1. orthorhombic AuCuO (Cmme), at 3 GPa: GW (G0W0 from PBE) (remark: doubtful: the gap is so narrow that the bands may be crossed or inverted) calculated min. direct gap 0.065 eV
2. orthorhombic SnSi3O8 (Cmmm), +2% biaxial strain in the (001) plane: HSE06@PBE calculated min. direct gap 4.816 eV
3. trigonal Be3CS (P3m1), -1.2% biaxial strain in the (0001) plane: PBE+D2 calculated min. direct gap 2.204 eV
4. hexagonal MgIn2SiO6 (P-6m2): DFT-PBEsol calculated min. direct gap 0.655 eV
5. orthorhombic SnSi3Ge4 (Amm2), -1.2% biaxial strain in the (001) plane: DFT-HSE06 calculated min. direct gap 0.685 eV
6. hexagonal Zn4InGaO7 (P6_3/mmc), -1.2% biaxial strain in the (0001) plane: DFT-r2SCAN calculated min. direct gap 1.406 eV
7. cubic Sr2ZrGeO6 (Fm-3m), on the lattice of Sr2ZrSnO6: HSE06@PBE calculated min. direct gap 5.209 eV
8. monoclinic HgIn2As2Br2 (C2), +1.12% shear strain between [001] and [010]: DFT-PBE calculated min. direct gap 1.406 eV
9. rhombohedral Cs4BiNbI12 (R-3m): HSE06@PBE calculated min. direct gap 1.396 eV
10. tetragonal Mg2TlInH6 (P4/mmm), +2.4% biaxial strain in the (100) plane: HSE06@PBE calculated min. direct gap 2.386 eV
11. HfSe2 (P21/c): DFT-r2SCAN calculated min. direct gap 1.279 eV; vs lab value: HfSe2 (1T, P-3m1): smallest direct gap = 2.02 eV (reflectivity)
12. Ba2TiSnO6 (P4/mmm): DFT-PBEsol calculated min. direct gap 2.089 eV
13. rhombohedral aluminum carbide (R-3m): DFT-r2SCAN calculated min. direct gap 2.384 eV
14. trigonal CdZnSSe (P3m1): DFT-PBE calculated min. direct gap 0.599 eV; vs lab value: Cd0.5Zn0.5S0.5Se0.5 (wurtzite, P63mc): band gap = 2.45 eV (film, 300 K, optical transmission)
15. monoclinic Cs2Ge2Cl3Br3 (Cm), at 0.5 GPa: HSE06@PBE calculated min. direct gap 1.103 eV
16. M'-lutetium tantalate (P2/c), +2% biaxial strain in the (001) plane: HSE06@PBE calculated min. direct gap 6.439 eV
17. wurtzite zinc sulfide, started as wurtzite: DFT-PBEsol calculated min. direct gap 2.491 eV; vs lab value: band gap = 3.91 eV (2H, 2 K, gap at Gamma)
18. trigonal TiSn3S7Se (P3m1): rev-vdW-DF2 calculated min. direct gap 0.194 eV
19. monoclinic Mg3ZnSe4 (Cm): AM05 calculated min. direct gap 1.958 eV
20. monoclinic In3GaTeSe3 (Cm), -1% uniaxial strain along [001]: HSE06@PBE calculated min. direct gap 0.949 eV
21. monoclinic MgZnO2 (Cm), -1.5% biaxial strain in the (001) plane: DFT-PBEsol calculated min. direct gap 1.905 eV; vs lab value: MgZnO2 (alloy, P63mc): band gap = 4.5 eV (film)
22. trigonal barium chloride (BaCl2) (P-3m1): GW (G0W0 from PBE) calculated min. direct gap 7.306 eV
23. orthorhombic SnSi2O6 (C222): PBE+D3 calculated min. direct gap 3.367 eV
24. trigonal HfPtS2Se2 (P-3m1): LAK calculated min. direct gap 1.472 eV
25. orthorhombic Ge4SSe3 (Pmc2_1), -3% uniaxial strain along [100]: HSE06@PBE calculated min. direct gap 1.360 eV
26. TiSiC2 (P63mc), +3% uniaxial strain along [0001]: LAK calculated min. direct gap 1.533 eV
27. monoclinic Rb2N2O3Se2S (Pm), +1.6% biaxial strain in the (001) plane, other dimensions held: HSE06@PBE calculated min. direct gap 2.164 eV
28. monoclinic NaAu3S2 (C2/m): HSE06@PBE calculated min. direct gap 2.034 eV
29. orthorhombic potassium monofluorophosphate (K2PO3F) (Pnma), +2.4% uniaxial strain along [100]: HSE06@PBE calculated min. direct gap 6.392 eV
30. demicheleite-(Br) (bismuth sulfobromide), -1% biaxial strain in the (010) plane: PBE+D3(BJ) calculated min. direct gap 1.944 eV; vs lab value: BiSBr (Pnma): smallest direct gap = 1.97 eV (nanostructure, diffuse reflectance)
31. Bi5SbSe9, sheet: HSE06@PBE calculated min. direct gap 1.479 eV
32. orthorhombic Mg2SeTe (Pmn2_1): DFT-PBEsol calculated min. direct gap 1.888 eV